crystal & symmetry & method & result & experiment \\
\hline
Al2AsSb & P-4m2 & r2SCAN & single-crystal elastic constant C13 46.68 GPa; single-crystal elastic constant C33 99.10 GPa; single-crystal elastic constant C44 47.95 GPa; Poisson's ratio (Hill) 0.254; estimated Vickers hardness (empirical correlation) 5.719 GPa; polycrystalline longitudinal sound velocity 5.359 km/s & - \\
AlLaPbO$_{4}$ & I4mm, tetragonal & PBEsol & single-crystal elastic constant C13 120.0 GPa; single-crystal elastic constant C33 223.1 GPa; single-crystal elastic constant C44 46.75 GPa; Poisson's ratio (Hill) 0.325; polycrystalline longitudinal sound velocity 5.435 km/s; speed of sound (shear waves, polycrystal) 2.765 km/s & - \\
hexagonal cadmium telluride & - & PBE & single-crystal elastic constant C13 23.59 GPa; single-crystal elastic constant C33 65.40 GPa; single-crystal elastic constant C44 11.56 GPa; Poisson's ratio (Hill) 0.335; polycrystalline longitudinal sound velocity 3.175 km/s; speed of sound (shear waves, polycrystal) 1.583 km/s & CdTe (F-43m): Poisson's ratio 0.4; CdTe (zincblende, F-43m): longitudinal speed of sound 3.35 km/s, transverse speed of sound 1.7 km/s (300 K) \\
1T-platinum diselenide & - & vdW-DF-cx & single-crystal elastic constant C13 41.24 GPa; single-crystal elastic constant C33 42.93 GPa; single-crystal elastic constant C44 33.84 GPa; Poisson's ratio (Hill) 0.265 & PtSe2 (layered, P-3m1): C33 31.8 GPa (film, low-frequency Raman and coherent phonon spectroscopy) \\
Al$_{2}$CuAgSe$_{4}$ & I$\bar{4}$, tetragonal & PBEsol & single-crystal elastic constant C13 57.98 GPa; single-crystal elastic constant C33 86.23 GPa; single-crystal elastic constant C44 30.57 GPa; Poisson's ratio (Hill) 0.346; polycrystalline longitudinal sound velocity 4.457 km/s; speed of sound (shear waves, polycrystal) 2.163 km/s & - \\
Zn$_{2}$SeTe & P3m1, trigonal & PBE & single-crystal elastic constant C13 27.35 GPa; single-crystal elastic constant C33 99.05 GPa; single-crystal elastic constant C44 19.73 GPa; Poisson's ratio (Hill) 0.294; polycrystalline longitudinal sound velocity 3.909 km/s; speed of sound (shear waves, polycrystal) 2.110 km/s & - \\
CaSr$_{2}$O$_{3}$ & P$\bar{3}$m1, trigonal & PBE & single-crystal elastic constant C13 50.79 GPa; single-crystal elastic constant C33 171.8 GPa; single-crystal elastic constant C44 60.88 GPa; Poisson's ratio (Hill) 0.231; polycrystalline longitudinal sound velocity 6.176 km/s; speed of sound (shear waves, polycrystal) 3.652 km/s & - \\
B$_{3}$PAsSb & P3m1, trigonal & PBEsol & single-crystal elastic constant C13 42.92 GPa; single-crystal elastic constant C33 327.4 GPa; single-crystal elastic constant C44 103.0 GPa; Poisson's ratio (Hill) 0.166; estimated Vickers hardness (empirical correlation) 17.25 GPa; polycrystalline longitudinal sound velocity 7.534 km/s & - \\